DFT results

baddeleyite-type HfO₂, Liᵢ-S_O pair by hybrid DFT (HSE06) (remark: S_O–Li_i(+5) may not be converged; a level of S_O–Li_i may be missing) → association energy for S_O•••• + Liᵢ• ⇌ (S_O-Liᵢ)••••• (> 0 is attractive) -0.52 eV
Lu2TiO5 [Pnma], (210) surface, ending in 4 O over O, from the bulk band edges by hybrid DFT (HSE06) → valence band maximum below the vacuum level 7.40 eV
Ru2SeS3 [P21], (010) surface, ending in 2 S over 2 Ru, from the bulk band edges by DFT (r2SCAN) → electron affinity χ 4.68 eV
tetragonal CuMg₂GaS₄(101) surface [I4̄2m], outermost layer a half layer of Cu, subsurface S by DFT (r2SCAN) → specific surface energy 0.68 J/m²
orthorhombic Cs₂RbInP₂ [Ibam], Ba_Cs defect by hybrid DFT (HSE06) → donor level (+1/0) above Ev 1.53 eV, donor level (+1/0) below Ec 0.03 eV
wurtzite-stannite Cu2ZnGeS4 [Pmn21], Sb on Ge's site by r2SCAN with HSE06 band edges → zero-phonon transition energy for electron capture by the q = +1 defect 1.07 eV, reorganization energy for electron capture by the q = +1 defect 0.29 eV, average phonon energy for electron capture in charge state +1 40 meV, lower-bound estimate of the Huang–Rhys parameter S for electron trapping in charge state +1 7.2, classical electron capture barrier for charge state +1 0.53 eV, Eem (radiative e⁻ capture, initial charge +1) 0.78 eV
hexagonal PuPt₅ [P6/mmm] by DFT (r2SCAN) → mean atomic volume 18.3 Å^3/atom
orthorhombic BaNb₂O₆ [Pbam], Va_Nb× defect, Nb-rich by DFT (r2SCAN) → E_f (unrelaxed) 18.93 eV, change in total magnetic moment 1 Bohr magnetons
orthorhombic BaAl₄O₇ [Pnma], Alᵢ defect, in the growth that favours it most by r2SCAN with HSE06 band edges (remark: further charges may be stable) → formation energy in the +3 charge state with the Fermi level at the valence band maximum -9.91 eV, formation energy in the +2 charge state with the Fermi level at the valence band maximum -6.18 eV, formation energy in the +1 charge state with the Fermi level at the valence band maximum -1.79 eV, formation energy in the 0 charge state with the Fermi level at the valence band maximum 4.21 eV
orthorhombic Mg₂ZnO₃ [Cmc2₁], Va_Mg defect by r2SCAN with HSE06 band edges → double acceptor level (-1/-2) above Ev 2.72 eV, double acceptor level (-1/-2) below Ec 1.57 eV
monoclinic CaAg₂IrF₈(001) surface [P2/m], outermost layer a half layer of Ag, subsurface F by DFT (r2SCAN) → isotropic part of the surface stress tensor (positive for tension) -0.9 N/m
orthorhombic ErSCl [Pmmn] by hybrid DFT (HSE06) (remark: 4f levels left out) → calculated electronic band gap of a single layer 4.05 eV
monoclinic SrTiO₃(001) surface [P2₁/m], outermost layer O, subsurface Sr, from the bulk band edges by hybrid DFT (HSE06) → valence band maximum below the vacuum level 6.83 eV [experiment: SrTiO3 (cubic perovskite, Pm-3m): ionisation energy 7.5 eV ((001) face, photoelectron spectroscopy)]
orthorhombic MgF₂(110) surface [Pbcn], outermost layer F, subsurface Mg, from the bulk band edges by DFT (r2SCAN) → electron affinity χ 1.47 eV
LiInSe2 [Pna21], interstitial Se, in the growth that favours it most by r2SCAN+rVV10 with HSE06 band edges → formation energy in the +2 charge state with the Fermi level at the valence band maximum 0.51 eV, formation energy in the +1 charge state with the Fermi level at the valence band maximum 0.80 eV, formation energy in the 0 charge state with the Fermi level at the valence band maximum 1.36 eV, formation energy in the -2 charge state with the Fermi level at the valence band maximum 6.17 eV
triclinic CsPaCl₁₄ [P1] by r2SCAN+rVV10 → mean atomic volume 29.9 Å^3/atom
monoclinic Sb₄(P₂Se₆)₃ [P2₁/c], Cl_Se defect, site 4e at 0.16 0.65 0.11, in the growth that favours it most by r2SCAN+rVV10 with HSE06 band edges (remark: further charges may be stable) → midgap formation energy 0.58 eV
tetragonal Ruddlesden-Popper Sr3Hf2O7 [I4/mmm], (110) surface, ending in half a plane of O over Sr3Hf2O3, from the bulk band edges by hybrid DFT (HSE06) → electron affinity χ 1.40 eV
K2PdAs2 [Cmcm], (100) surface, ending in As over K2Pd, from the bulk band edges by hybrid DFT (HSE06) → electron affinity χ 2.03 eV
hexagonal Sb2Te [P-3m1], dilute Ag solute by r2SCAN+rVV10 (remark: it replaces Sb) → solution energy referenced to the solute chemical potential at saturation -0.16 eV, volume change -14.2 Å³ per solute atom
rhombohedral ZrS₂ [R3̄m], Ta_Zr defect, in the growth that favours it most by r2SCAN+rVV10 with HSE06 band edges (remark: further charges may be stable) → midgap formation energy 0.04 eV
rhombohedral CrSb₃S₈ [R3̄m] by r2SCAN+rVV10 → spontaneous magnetization 0.085 T, Fermi-level spin polarization -5 %
triclinic Cu₂ZnSnSeS₃ [P1], Mn_Sn defect by r2SCAN with HSE06 band edges (remark: further charges may be stable) → no. of unpaired electrons for defect charge 0 3, no. of unpaired electrons for defect charge -1 4, no. of unpaired electrons for defect charge -2 5
monoclinic TaS₄(010) surface [C2/c], outermost layer S, subsurface 2 S, from the bulk band edges by hybrid DFT (HSE06) → electron affinity χ 3.24 eV
argutite (GeO₂), Va_O-Va_Ge pair by hybrid DFT (HSE06) (remark: v_Ge–v_O can rearrange into a lower defect; v_Ge(-4) may not be converged; v_Ge can rearrange into a lower defect) → association energy for Va_Ge′′′′ + Va_O•• ⇌ (Va_Ge-Va_O)′′ (> 0 is attractive) 4.53 eV
Ga2Al2As2O9 [Pbam], Mg on Al's site, in the growth that favours it most by r2SCAN with HSE06 band edges (remark: further charges may be stable) → formation energy in the 0 charge state with the Fermi level at the valence band maximum 1.79 eV, formation energy in the -1 charge state with the Fermi level at the valence band maximum 2.97 eV
Nb2Se9 [P-1], neutral Nb vacancy, site 2i at 0.08 0.14 0.1, Nb-rich by r2SCAN+rVV10 → defect formation enthalpy ΔHf 4.77 eV
rhombohedral Bi₃InSe₆ [R3m] by r2SCAN+rVV10 → formation enthalpy -0.49 eV atom⁻¹
PtS2 [R-3m], Cl on S's site by r2SCAN+rVV10 with HSE06 band edges → E_ZPL (hole capture, initial charge 0) 1.12 eV, structural relaxation energy after a defect of charge 0 captures a hole 0.41 eV, mean phonon energy ħω for hole capture at q = 0 27 meV, Huang–Rhys factor (lower bound) for hole capture in the 0 charge state 15.0, classical nonradiative hole-trapping barrier (defect charge 0 before capture) 0.31 eV, PL peak position for radiative hole capture by the 0 charge state 0.71 eV
Li2GeF6 [P42/mnm], S on F's site, site 8j at 0.31 0.31 0.35 by DD-RSH-CAM (remark: further charges may be stable) → triple donor level (+3/+2) above Ev 5.38 eV, triple donor level (+3/+2) below Ec 8.29 eV, double donor level (+2/+1) above Ev 6.40 eV, double donor level (+2/+1) below Ec 7.28 eV, donor level (+1/0) above Ev 6.54 eV, donor level (+1/0) below Ec 7.14 eV
Y2Si2O7 [P21/m], N on O's site, site 2e at 0.99 0.25 0.34 by r2SCAN with HSE06 band edges → donor level (+1/0) above Ev 1.25 eV, donor level (+1/0) below Ec 5.82 eV, acceptor level (0/-1) above Ev 2.09 eV, acceptor level (0/-1) below Ec 4.99 eV
orthorhombic InAl₄Sb₅ [Imm2], Si_Al defect, site 4d at 0 0.4 1.0, in the growth that favours it most by r2SCAN+rVV10 with HSE06 band edges → formation energy in the +1 charge state with the Fermi level at the valence band maximum 0.18 eV, formation energy in the 0 charge state with the Fermi level at the valence band maximum 1.47 eV, formation energy in the -1 charge state with the Fermi level at the valence band maximum 2.78 eV, formation energy in the -2 charge state with the Fermi level at the valence band maximum 4.78 eV, formation energy in the -3 charge state with the Fermi level at the valence band maximum 6.48 eV